Formula; Symmetry; System; Theory; Atomic volume [Å³ per atom]; experimental value
Cr; Im-3m; -; MEAM (force field); 12.0; volume 11.99 Å³/atom (diffraction)
Nb2CoIrNi8; P-4m2; 1 + 1 superlattice; DFT-PBEsol; 11.7; -